| crystal | space group | case | method | remark | result | measured |
|---|---|---|---|---|---|---|
| TaF5 | I4/m, #87 | - | PET-OMat-S+D3(BJ) (machine-learned potential) | - | volume 14.7 Å³/atom | TaF5 (C2/m): volume = 14.23 Å³/atom (diffraction) |
| cubic Laves phase YIr2 | - | biaxially strained by +1% in the (001) plane, cell otherwise fixed | DFT-PBEsol | - | avg. NN distance rNN 2.812 Å; shortest bond length from Ir to its first coordination sphere 2.662 Å; distance from iridium to the furthest atom in its first coordination sphere 2.676 Å | - |
| In3Al3N5P | P3m1, #156 | - | DFT-r2SCAN | - | volume 14.4 Å³/atom | - |
| Ti2VS4Se2 | P3m1, #156 | (0001) plane strained biaxially by -2% | DFT (LDA) | - | net spin moment 0.00 Bohr magnetons per atom | - |
| CrNbCN | R3m | - | vdW-DF | - | net spin moment 0.49 Bohr magnetons per atom | - |
| cubic perovskite LaAlO3 | - | - | DFT-PBE | - | volume 11.1 Å³/atom | volume = 11.11 Å³/atom (diffraction) |
| NiHfO3 | R-3, #148 | - | SevenNet-l3i5 (machine-learned potential) | - | compression modulus 167 GPa | - |
| Ba2HfO4 | I4/mmm, #139 | at 4 GPa | DFT-PBE | without LO-TO splitting | highest-frequency Γ mode without LO–TO splitting 544 1/cm | - |
| Ag3Cu2NiSn2 | Pmm2, #25 | biaxially strained by -1.5% in the (010) plane, cell otherwise fixed | DFT (LDA) | - | DOS within ~0.2 eV of EF 0.330 states/eV per atom; average in-plane normal stress (+ tensile, − compressive) -4.809 GPa | - |
| ordered Zr0.5Ti0.5N | P4/mmm, #123 | - | DFT-PBE | - | DOS within ~0.2 eV of EF 0.435 states/eV per atom; Fermi velocity averaged over the Fermi surface 6.998 10⁵ m/s; G_Hill 164.1 GPa; isotropic Young's modulus in the Voigt–Reuss–Hill (VRH) scheme 405.6 GPa; elastic stiffness coefficient c11 462.5 GPa; elastic stiffness coefficient c12 182.5 GPa | - |
| Ge3Si | P-6m2 | +1% uniaxial strain along [0001] | DFT-PBEsol | - | wavenumber of the lowest-lying optical phonon at the Brillouin zone centre (negative if imaginary) 49.88 1/cm | - |
| SiO2 | C2 | -2% biaxial strain in the (001) plane | non-SCC DFTB (tight binding) | - | strain energy per atom 4.721 meV/atom; average in-plane normal stress (+ tensile, − compressive) -2.328 GPa | - |
| Mn5O8 | C2/m, #12 | -2.4% [010] uniaxial strain | DFT-PBEsol | - | largest local spin magnetic moment μ_spin 3.890 μB | unstrained Mn5O8 (C2/m): ordered moment = 2.4 μB (for Mn, 9 K, neutron powder diffraction) |
| ordered Si0.5Ge0.5 | I-4m2, #119 | - | DFT (LDA) | - | DOS within ~0.2 eV of EF 0.367 states/eV per atom; Fermi velocity averaged over the Fermi surface 13.11 10⁵ m/s | - |
| TiMo | Pm-3m, #221 | - | DFT-r2SCAN | - | DOS within ~0.2 eV of EF 1.715 states/eV per atom; Fermi velocity averaged over the Fermi surface 4.266 10⁵ m/s | - |
| Ba2ZrSnO6 | P4/mmm, #123 | biaxially strained by +1% in the (001) plane, cell otherwise fixed | PET-OMat-S+D3(BJ) (machine-learned potential) | - | wavenumber of the lowest-lying optical phonon at the Brillouin zone centre (negative if imaginary) 82.90 1/cm | - |
| ordered ZnS0.5Te0.5 | P-4m2, #115 | - | PW91 | - | wavenumber of the lowest-lying optical phonon at the Brillouin zone centre (negative if imaginary) 64.47 1/cm | - |
| ordered SnS1.25Se0.75 | Cm, #8 | at 1 GPa | MACE-MPA-0+D3(BJ) (machine-learned potential) | - | volume 22.8 Å³/atom | - |
| ordered Mg0.5Zn0.5O | Cm, #8 | (010) plane strained biaxially by -1% | HSE06@PBE | - | calculated lowest direct band-gap energy E_dir 3.670 eV | Mg0.5Zn0.5O (alloy, P63mc): band gap = 4.5 eV (film) |
| Li3Os3PdO8 | R-3m, #166 | - | PET-OMat-S (machine-learned potential) | without LO-TO splitting | highest-frequency Γ mode without LO–TO splitting 505 1/cm | - |
| Sn2CSiO8 | Cmmm, #65 | - | DFT-PBE | doubtful: it includes the strain energy of another functional's geometry | formation energy per atom -1.31 eV per atom | - |
| ordered W0.5Mo0.5O3 | P4/mmm, #123 | - | PET-MAD-S 1.6 (machine-learned potential) | - | wavenumber of the lowest-lying optical phonon at the Brillouin zone centre (negative if imaginary) -339.8 1/cm | - |
| Bi2CrCoO6 | P4mm | - | DFT-PBEsol | - | volume 11.3 Å³/atom | - |
| Ga2TeSe | - | sheet, +2% uniaxial strain along a shortest lattice vector | DFT-PBE | doubtful | conduction band minimum below the vacuum level 4.47 eV | - |
| Ti2V2Si3Ge | Pmm2 | +3% uniaxial strain along [001] | DFT-PBEsol | - | DOS within ~0.2 eV of EF 0.670 states/eV per atom; strain energy per atom 5.724 meV/atom; tension-positive uniaxial stress 4.051 GPa | - |
| Zr | Ibam, #72 | - | DFT-PBE | - | volume 23.4 Å³/atom | Zr (Im-3m): volume = 23.72 Å³/atom (diffraction) |
| NbMo3C2N2 | P3m1, #156 | -0.8% [11-20] uniaxial strain | DFT-PBEsol | - | a-axis lattice constant 2.889 Å; c 11.38 Å; crystal density 8.787 g/cm³; avg. NN distance rNN 2.165 Å; shortest bond length from C to its first coordination sphere 2.143 Å; distance from carbon to the furthest atom in its first coordination sphere 2.235 Å | - |
| InGaAlSb3 | Imm2, #44 | (100) plane strained biaxially by +2% | DFT-PBEsol | - | wavenumber of the lowest-lying optical phonon at the Brillouin zone centre (negative if imaginary) 43.75 1/cm | - |
| Ta3Mo | P4/mmm, #123 | (001) plane strained biaxially by -0.75% | DFT (LDA) | without LO-TO splitting | highest-frequency Γ mode without LO–TO splitting 207 1/cm | - |
| TlPbI3 | Cmcm | - | DFT-r2SCAN | without LO-TO splitting | highest-frequency Γ mode without LO–TO splitting 104 1/cm | - |
| Ga2B2N3As | Pmm2, #25 | at 2 GPa | DFT-r2SCAN | - | calculated lowest direct band-gap energy E_dir 1.524 eV | - |
| YScTa2O8 | P2 | - | DFT-PBEsol | - | shortest bond length from Ta to its first coordination sphere 1.889 Å; distance from tantalum to the furthest atom in its first coordination sphere 2.178 Å | - |